Crystal, Space group, System, experimental value, Method, Remark, Result
rhombohedral NiCu3(11-20) surface, "R-3m, #166", 3.7 Å slab, -, PBE, -, net magnetic moment μ 0.13 μB per atom
CuPt-ordered GaAlAs2(11-20) surface, "R3m, #160", 6.1 Å slab, -, MS2, doubtful: it includes the strain energy of another functional's geometry, surface energy σ 0.84 J/m²
Ge7Si, Amm2, -, -, PBEsol, -, a-axis length 4.005 Å; length of lattice vector b 7.989 Å; lattice constant c 11.28 Å
orthorhombic WMoGe2Si2(100) surface, "Cmmm, #65", 9.3 Å slab, -, PBE, -, electron work function 4.36 eV
C40 VSi2, P6422, "(0001) surface, 10.5 Å film", -, PBEsol, -, surface energy σ 2.40 J/m²
tetragonal InPS4, "I-4, #82", "neutral S self-interstitial, cell size N_atoms = 30", undoped InPS4 (I-4): band gap = 3.44 eV, HSE06, -, computed largest energy gap near the Fermi level 2.725 eV; computed energy gap between occupied and unoccupied states 2.725 eV
trigonal In5AlP4As2, "P3m1, #156", "Si atom occupying an As lattice site (next to 4 In), 1 out of 8", -, PBEsol, "doubtful: the moment doesn't fit the electron count, so bands are partly filled on this k-mesh", net spin magnetization integrated over the cell 0.556 Bohr magnetons; highest spin magnetic moment among all atomic sites 0.069 Bohr magnetons
ScAgGe, P-62m, "(10-10) surface, 3.9 Å film", -, PET-MAD-S 1.6 (machine-learned potential), -, surface energy σ 1.38 J/m²
HfSe2, -, atomically thin sheet, -, TPSS, -, electron affinity χ 4.97 eV
L12 MnPt3(111) surface, "Pm-3m, #221", 4.5 Å slab, -, revPBE, -, average DOS within approximately ±0.2 eV of the Fermi level 1.075 states/eV per atom; spin polarization near the Fermi level 0.30 %; highest spin magnetic moment among all atomic sites 4.003 Bohr magnetons
rhombohedral Cs2O(11-20) surface, "R-3m, #166", 4.2 Å slab, -, MACE-MPA-0 (machine-learned potential), -, surface energy σ 0.11 J/m²
AlGa3P2As2, Pm, -, -, PBEsol, -, formation energy from the elements -0.38 eV per atom
Nb2Mo2Ge3Si5, Amm2, "neutral Ge vacancy (site 3 of 3), 36-atom cell", -, LDA, -, average DOS within approximately ±0.4 eV of the Fermi level 0.399 states/eV per atom
VTaTe4, P2/m, "sheet, 2 layers", -, LDA, -, net magnetic moment μ 0.13 μB per atom
In4Te2SeS, -, atomically thin sheet, -, LDA, doubtful: it includes the strain energy of another functional's geometry, ΔE_mix vs. isostructural 2D In4Se3S and 2D In4Te3S 0.012 meV/atom
rhombohedral InCu3O2(0001) surface, "R-3m, #166", 6.5 Å slab, -, PBE+U, -, electron affinity χ 3.48 eV
tungstenite (WS2), "P63/mmc, #194", "atomically thin sheet, 3-layer stack", "WS2 (R3m): electron affinity = 3.62 eV (film, 1 layer, inverse photoemission with UPS)", HSE06@PBE, -, electron affinity χ 3.67 eV
orthorhombic In2AlP2Sb(100) surface, "Imm2, #44", 4.2 Å slab, -, HSE06@PBE, -, electron affinity χ 3.43 eV
wolframite-type ScTaO4, -, -, -, PBEsol, -, mean atomic volume 11.6 A^3/atom
WC-type TaN(11-20) surface, -, 13.2 Å slab, "TaN (phase not stated): work function = 4.3 eV (film, approximate, gate metal)", WC, -, electron work function 4.49 eV
orthorhombic LiSi2N3, "Cmc21, #36", -, -, PBEsol, -, formation energy from the elements -1.29 eV per atom
FeSi-type RuSi(001) surface, -, 9.5 Å slab, -, PBEsol, doubtful: it includes the strain energy of another functional's geometry, surface energy σ 2.43 J/m²
B20 NiSi, -, -, -, PBEsol, -, average DOS within approximately ±0.2 eV of the Fermi level 0.348 states/eV per atom
orthorhombic Sr6SiGeO2, "Imm2, #44", -, -, PBEsol, -, Hill shear modulus 17.84 GPa; isotropic Young's modulus in the Voigt–Reuss–Hill (VRH) scheme 47.88 GPa